Computed values

According to HSE, Cu2CdSiSeTe3 [Cm] (-3% uniaxial strain along [100], other dimensions held) (remark: without LO-TO splitting) has a highest Γ-point phonon frequency of 399 cm^-1.

At the HISS level, AuZn2Ga [P4/mmm] (remark: without LO-TO splitting) shows a highest Γ-point phonon frequency of 206 cm^-1.

At the GGA-PBEsol level, orthorhombic TiIrCu [Cmcm] (at 7.5 GPa) (remark: without LO-TO splitting) shows a highest Γ-point phonon frequency of 305 cm^-1.

At the r²SCAN level, delafossite AgGaO<sub>2</sub> [R-3m] (-1% uniaxial strain along [11-20]) (remark: without LO-TO splitting) shows a highest Γ-point phonon frequency of 673 cm^-1. In the lab, unstrained AgGaO2 (3-layer polytype, R-3m) shows a highest zone-centre phonon of 674 cm⁻¹ (powder, Raman).

At the HSE level, monoclinic K<sub>2</sub>ThCu<sub>2</sub>S<sub>4</sub> [C2/m] (remark: without LO-TO splitting) shows a highest Γ-point phonon frequency of 308 cm^-1.

At the MACE-MPA-0+D3(BJ) (machine-learned potential) level, BaZrAs2O8 [P-3] (remark: without LO-TO splitting) shows a highest Γ-point phonon frequency of 893 cm^-1.

According to PET-MAD-S 1.6 (machine-learned potential), rhombohedral AgBa<sub>2</sub>TlI<sub>6</sub> [R3] (remark: without LO-TO splitting) has a highest Γ-point phonon frequency of 104 cm^-1.

According to r²SCAN, cubic ZrNiCu<sub>4</sub> [F-43m] (remark: without LO-TO splitting) has a highest Γ-point phonon frequency of 368 cm^-1.

According to GFN1-xTB (tight binding), open-framework Si (Si24) [Cmcm] (+2.25% shear strain between [010] and [001]) (remark: without LO-TO splitting) has a highest Γ-point phonon frequency of 477 cm^-1. In experiments on unstrained Si (Fd-3m), the highest zone-centre phonon is 520.9 cm⁻¹ (Raman).

According to r²SCAN, α-TiAu (remark: without LO-TO splitting) has a highest Γ-point phonon frequency of 288 cm^-1.

According to GGA-PBEsol, cubic Cs<sub>2</sub>AuBr [Fm-3m] (remark: without LO-TO splitting) has a highest Γ-point phonon frequency of 73 cm^-1.

According to MACE-MPA-0 (machine-learned potential), trigonal MgTlO<sub>6</sub>I [P312] (remark: without LO-TO splitting) has a highest Γ-point phonon frequency of 630 cm^-1.

According to GGA-PBEsol, B19′ NiTi (-1% uniaxial strain along [100]) (remark: without LO-TO splitting) has a highest Γ-point phonon frequency of 253 cm^-1.

At the WC level, Ba2PdH4 [I4/mmm] (remark: without LO-TO splitting) shows a highest Γ-point phonon frequency of 1720 cm^-1.

According to r²SCAN, tetragonal LiBiOSe [P4/nmm] (-2.25% biaxial strain in the (001) plane, other dimensions held) (remark: without LO-TO splitting) has a highest Γ-point phonon frequency of 500 cm^-1.

At the GGA-PBEsol level, cubic Rb<sub>3</sub>TeH [Pm-3m] (remark: without LO-TO splitting) shows a highest Γ-point phonon frequency of 649 cm^-1.

According to HSE, FeGa [Pm-3m] (remark: doubtful: the run may have ended in a false, metastable or unconverged electronic or spin state; without LO-TO splitting) has a highest Γ-point phonon frequency of 158 cm^-1.

According to Stillinger-Weber (force field), orthorhombic ordered CdSe<sub>0.6</sub>Te<sub>0.4</sub> [Imm2] (on the lattice of Hg5Se3Te2) (remark: without LO-TO splitting) has a highest Γ-point phonon frequency of 246 cm^-1.

According to GGA-PBEsol, rhombohedral Sr<sub>2</sub>MgAl [R3m] (remark: without LO-TO splitting) has a highest Γ-point phonon frequency of 283 cm^-1.

According to r²SCAN, monoclinic Sn<sub>7</sub>C [Pm] (remark: without LO-TO splitting) has a highest Γ-point phonon frequency of 523 cm^-1.

At the PET-OMAD-S (machine-learned potential) level, tetragonal Ga<sub>4</sub>P<sub>2</sub>BiSb [P-4m2] (remark: without LO-TO splitting) shows a highest Γ-point phonon frequency of 323 cm^-1.

At the MACE-MPA-0 (machine-learned potential) level, monoclinic Rb<sub>2</sub>NaInBr<sub>4</sub> [P2/m] (remark: without LO-TO splitting) shows a highest Γ-point phonon frequency of 111 cm^-1.

According to PET-OMat-S (machine-learned potential), hexagonal TiIrAs [P-62m] (remark: without LO-TO splitting) has a highest Γ-point phonon frequency of 276 cm^-1.

According to GGA-PBEsol, B4P2AsSb [R3m] (remark: without LO-TO splitting) has a highest Γ-point phonon frequency of 793 cm^-1.

At the GGA-PBEsol level, trigonal Mg<sub>2</sub>Ir<sub>3</sub>Sb [P-3m1] (remark: without LO-TO splitting) shows a highest Γ-point phonon frequency of 329 cm^-1.

According to PET-OMat-S (machine-learned potential), monoclinic Sr<sub>3</sub>Ca<sub>3</sub>Pt<sub>3</sub>Ag<sub>2</sub>Au [C2] (+2.4% biaxial strain in the (100) plane, other dimensions held) (remark: without LO-TO splitting) has a highest Γ-point phonon frequency of 165 cm^-1.

According to r²SCAN, In6P3SbAs2 [Cm] (remark: without LO-TO splitting) has a highest Γ-point phonon frequency of 318 cm^-1.

According to r²SCAN, monoclinic ordered Ga<sub>0.75</sub>Al<sub>0.25</sub>Sb<sub>0.25</sub>As<sub>0.75</sub> [Pm] (remark: without LO-TO splitting) has a highest Γ-point phonon frequency of 339 cm^-1.

According to PET-OMat-S (machine-learned potential), Ag2CuAl9 [P-3m1] (remark: without LO-TO splitting) has a highest Γ-point phonon frequency of 306 cm^-1.

At the HSE level, InAl3N3As [Pm] (remark: without LO-TO splitting) shows a highest Γ-point phonon frequency of 726 cm^-1.

According to PET-OMat-S (machine-learned potential), L12 Pt<sub>3</sub>Ag (-1.6% uniaxial strain along [001]) (remark: without LO-TO splitting) has a highest Γ-point phonon frequency of 190 cm^-1.

At the MACE-MPA-0 (machine-learned potential) level, L12 MnPt3 [Pm-3m] (+2% biaxial strain in the (111) plane, other dimensions held) (remark: without LO-TO splitting) shows a highest Γ-point phonon frequency of 173 cm^-1.